DFT results

Crystal & Space group & System & Theory & Remark & Result & measured \\
\hline
MoSSe & - & sheet & rSCAN & doubtful & CBM depth below vacuum 4.68 eV & - \\
trigonal AuSbPCl & P3m1, no. 156 & at the lattice parameters of AuSbAsCl & r2SCAN+rVV10 & - & calculated band gap 0.00 eV & - \\
rhombohedral potassium lutetium sulfide & R-3m, no. 166 & under 1 GPa & HSE06@PBE & - & calculated band gap 3.37 eV & KLuS2 (R-3m): optical gap = 4.03 eV (at room temperature, by photoluminescence excitation, on Eu-doped single-crystalline platelets) \\
hexagonal TiCrP & P-62m, no. 189 & - & r2SCAN & - & electronic DOS in a window of about ±0.2 eV centered on the Fermi energy 0.499 states/eV per atom & - \\
monoclinic ZrSnGe3SiN8 & Pm, no. 6 & - & rSCAN & doubtful & directional harmonic mean hole mass ⟨1/m_h*⟩⁻¹ 2.083 mₑ & - \\
sphalerite zinc telluride & - & - & GLLB-SC & - & electron effective mass m* 0.10 mₑ & electron mass = 0.12 m_e (average weighted mass) \\
hcp zirconium & - & -1.5% equibiaxial strain in (10-10) & PBE & doubtful & ⟨v_F⟩ 2.911 10⁵ m/s & - \\
trigonal AgNiSn2 & P-3m1, no. 164 & - & r2SCAN & doubtful: it includes the strain energy of another functional's geometry & E_f -0.07 eV atom⁻¹ & - \\
monoclinic ZrTi2O6 & C2, no. 5 & - & MACE-MPA-0 (machine-learned potential) & - & mean atomic volume 21.0 Å3/atom & - \\
Y2Co11Ni6 & R-3m & - & PBE & - & mean atomic volume 12.6 Å3/atom & - \\
hexagonal WReS4 & P-6m2, no. 187 & under 1.5 GPa & rev-vdW-DF2 & - & volume strain ε_V -3.286 % & - \\
trigonal AlNiCu & P3m1, no. 156 & - & r2SCAN & - & electronic DOS in a window of about ±0.2 eV centered on the Fermi energy 0.509 states/eV per atom & - \\